First-principles data

With DFT (PBEsol), we obtain for orthorhombic O6Si2Sn [C222] an atomic volume of 16.3 Å³ per atom.

With non-SCC DFTB (tight binding), we obtain for tetragonal silicon(IV) oxide [I41/amd] an atomic volume of 8.2 Å³ per atom. In the lab, SiO2 (P3221) shows a volume of 12.54 Å³/atom (diffraction).

With DFT (r2SCAN), we obtain for tetragonal Ge4PbSiTa2 [P-42m] an atomic volume of 25.9 Å³ per atom.

With PBE+D3(BJ), we obtain for monoclinic HfS2Se2Sn [Pm] an atomic volume of 23.9 Å³ per atom.

With r2SCAN+D3(BJ)-ATM, we obtain for orthorhombic ordered Hf0.5Ti0.5N [Pmmn] an atomic volume of 10.5 Å³ per atom.

With DFT (PBEsol), we obtain for rock-salt HfC [Fm-3m] an atomic volume of 12.2 Å³ per atom.

With DFT (PBEsol), we obtain for hexagonal molybdenum diboride [P63/mmc] an atomic volume of 9.4 Å³ per atom. In the lab, MoB2 (P6/mmm) shows a volume of 8.36 Å³/atom (diffraction).

With DFT (PBE), we obtain for Li2MgC2O6 [R-3] an atomic volume of 9.7 Å³ per atom.